{"formula": "trigonal InScYN₃", "sg": "P3m1, #156", "case": "neutral Sc antisite on the In site (ScIn), 24-atom cell", "xc": "DFT (LDA)", "calculated widest band gap in the vicinity of the Fermi level [eV]": 0.831, "calculated energy gap between occupied and unoccupied states [eV]": 0.831}
{"formula": "TaNbAsP", "sg": "Imm2", "case": "neutral Nb vacancy, 36-atom cell, from the pure elements", "xc": "DFT-PBEsol", "defect formation enthalpy ΔH_f [eV]": 4.34}
{"formula": "orthorhombic SrBaF₂Cl₂", "sg": "Imma, #74", "xc": "HSE06@PBE", "calculated min. direct gap [eV]": 7.088}
{"formula": "(112̄0) layered hexagonal AlN surface", "sg": "P6₃/mmc, #194", "case": "6.6 Å film", "xc": "DFT-HSE06", "calculated min. direct gap [eV]": 3.082, "measured": "AlN (F-43m): smallest direct gap 5.93 eV (film, spectroscopic ellipsometry)"}
{"formula": "monoclinic ZrHfO₄", "sg": "Pc, #7", "xc": "DFT-PBE", "V/N [Å3/atom]": 11.8}
{"formula": "monoclinic GaIn₅AsSb₅", "sg": "Cm, #8", "xc": "PET-OMat-S (machine-learned potential)", "polycrystalline shear modulus in the Voigt-Reuss-Hill approximation [GPa]": 19.49, "polycrystalline Young's modulus (Hill) [GPa]": 50.03, "highest Gamma-point phonon wavenumber of the calculated cell [1/cm]": 193.5, "E_mix (ref. Ga₆AsSb₅ and In₆AsSb₅, both Cm) [meV atom⁻¹]": 15.68, "ν_VRH": 0.284, "empirically predicted hardness H_V [GPa]": 2.943}
{"formula": "A15 Ta₃Si", "case": "Bi-on-Si substitution (BiSi), 25% Bi", "xc": "SCAN", "DOS near E_F (about ±0.4 eV) [states/eV per atom]": 0.705}
{"formula": "TiSi", "sg": "Cmmm", "case": "(100) surface, 7.2 Å film", "xc": "DFT (LDA)", "DOS near E_F (about ±0.2 eV) [states/eV per atom]": 0.727}
{"formula": "(111) fcc Pd surface", "case": "6.8 Å film", "xc": "DFT-PBEsol", "DOS near E_F (about ±0.2 eV) [states/eV per atom]": 2.543}
{"formula": "orthorhombic SnPbCs₂I₅Br", "sg": "Pmmm, #47", "xc": "SevenNet-l3i5 (machine-learned potential)", "V/N [Å3/atom]": 49.5}
{"formula": "ZnSiN2", "sg": "Cm", "case": "Au substituting for Zn, under +3% of biaxial strain in the (11-20) plane (on the ordered crystal's own axes), 25% Au", "xc": "DFT-PBE", "lattice parameter a [Å]": 5.482, "b lattice parameter [Å]": 3.018, "unit-cell edge length c [Å]": 5.429, "mean distance between the dopant and its 4 nearest neighbours [Å]": 2.201, "relative change in volume per atom [%]": -0.237}
{"formula": "rhombohedral AlB₃Sb₃As", "sg": "R3m, #160", "xc": "DFT-PBE", "calculated VBM–CBM gap [eV]": 0.00}
{"formula": "monoclinic SnHfSe₄", "sg": "P2/m, #10", "case": "nanosheet, 2 layers", "xc": "PBE+D3(BJ)", "energy of cleavage [J m-2]": 0.40}
{"formula": "L21 ZnNi₂Ge", "case": "neutral Ni antisite on the Zn site (NiZn), 32-atom cell, from the pure elements", "xc": "DFT (LDA)", "remark": "doubtful: it includes the strain energy of another functional's geometry", "defect formation enthalpy ΔH_f [eV]": 0.11}
{"formula": "beta-Ge₃N₄", "case": "C-on-N substitution (CN) (site 2 of 2), 12.5% C", "xc": "DFT (LDA)", "remark": "doubtful", "calculated widest band gap in the vicinity of the Fermi level [eV]": 1.000}
{"formula": "rhombohedral NiCoSi₂As₂", "sg": "R3m, #160", "xc": "DFT (LDA)", "remark": "doubtful: it includes the strain energy of another functional's geometry", "formation energy per atom [eV per atom]": -0.19}
{"formula": "(112̄0) rhombohedral RbCsH₂ surface", "sg": "R3̄m, #166", "case": "8.6 Å film", "xc": "DFT-PBEsol", "E_surf [J m-2]": 0.23}
{"formula": "orthorhombic Fe₄Ba₂P₃Br₃", "sg": "Amm2, #38", "xc": "DFT (LDA)", "remark": "doubtful: it includes the strain energy of another functional's geometry", "formation energy per atom [eV per atom]": -0.71}
{"formula": "MgSiO3", "sg": "C2/m", "case": "(100) surface, 18.5 Å film", "xc": "HSE06@PBE", "calculated VBM–CBM gap [eV]": 6.42, "measured": "bulk MgSiO3 (enstatite, Pbca): band gap 8.8 eV (300 K, normal-incidence specular reflectance)"}
{"formula": "(112̄0) rhombohedral NiCoLa₂ surface", "sg": "R3m, #160", "case": "6.0 Å film", "xc": "DFT-PBE", "remark": "doubtful: the cell's symmetry or starting geometry may have kept it from a lower structure", "mean nearest-neighbour (NN) spacing [Å]": 2.430, "film thickness measured between the outermost atomic centers [Å]": 4.342, "shortest interatomic distance [Å]": 2.221}
{"formula": "trigonal Zn₃MgS₂Se₂", "sg": "P3m1, #156", "xc": "DFT-PBEsol", "calculated min. direct gap [eV]": 1.478}
{"formula": "WMoS3Te", "sg": "P3m1", "xc": "DFT (LDA)", "calculated widest band gap in the vicinity of the Fermi level [eV]": 0.457, "calculated energy gap between occupied and unoccupied states [eV]": 0.457}
{"formula": "trigonal Ga₅InN₆", "sg": "P31m, #157", "xc": "PET-OMat-S (machine-learned potential)", "formation energy per atom [eV per atom]": -0.41}
{"formula": "TaW", "sg": "Cmmm", "xc": "DFT-PBE", "DOS near E_F (about ±0.2 eV) [states/eV per atom]": 0.722, "⟨v_F⟩ [10⁵ m/s]": 6.547}
{"formula": "CaCH2O3Cl", "sg": "C2/m", "case": "neutral Cl vacancy, 32-atom cell, from the pure elements", "xc": "PBE+D3", "remark": "doubtful: it includes the strain energy of another functional's geometry", "defect formation enthalpy ΔH_f [eV]": 4.10}
{"formula": "triclinic V₂TaNbSe₈", "sg": "P1̄, #2", "xc": "DFT-r2SCAN", "formation energy per atom [eV per atom]": -0.80}
{"formula": "(112̄0) trigonal Al₂GaPAs₂ surface", "sg": "P3m1, #156", "case": "5.9 Å film", "xc": "HSE06@PBE", "ionization energy [eV]": 5.76}
{"formula": "trigonal Al₂GaIn₃N₆", "sg": "P3m1, #156", "case": "neutral In antisite on the Al site (InAl) (site 2 of 2), 36-atom cell", "xc": "DFT-PBEsol", "mean outward NN displacement Δr around the defect [Å]": 0.204, "maximum change in position of a host atom [Å]": 0.216}
{"formula": "(110) bcc W surface", "case": "9.0 Å film", "xc": "DFT-PBEsol", "work function φ [eV]": 4.96, "measured": "work function 5.25 eV ((110) face, clean surface)"}
{"formula": "monoclinic MnCs₂Te₂", "sg": "C2/c, #15", "case": "Ba-on-Cs substitution (BaCs), 1 in 12", "xc": "HSEsol", "remark": "doubtful", "net spin magnetisation per cell [μ_B]": 1}
{"formula": "(110) L10 CuNi surface", "case": "14.0 Å film", "xc": "DFT (LDA)", "DOS near E_F (about ±0.2 eV) [states/eV per atom]": 1.599}
{"formula": "(001) rock-salt CsCl surface", "case": "13.8 Å film", "xc": "vdW-DF-C09", "electron affinity (EA) [eV]": 0.47}